Simulation summary

We ran DFT-r2SCAN on RbAlSiO4 (Pna21) (remark: without LO-TO splitting) and found that its top zone-centre optical mode is 1131 1/cm.

Measurements on MgAl2O4 (Fd-3m) find a highest zone-centre phonon of 768 cm⁻¹ (cubic spinel, single crystal, confocal Raman). When normal spinel magnesium aluminium oxide is calculated with DFT-r2SCAN (remark: without LO-TO splitting), the top zone-centre optical mode is 770 1/cm.

When SrSbF5 (P21/c, No. 14) is calculated with DFT-r2SCAN (remark: without LO-TO splitting), the top zone-centre optical mode is 587 1/cm.

When AgBi2RuO6 (R3, No. 146) is calculated with DFT-r2SCAN (remark: without LO-TO splitting), the top zone-centre optical mode is 614 1/cm.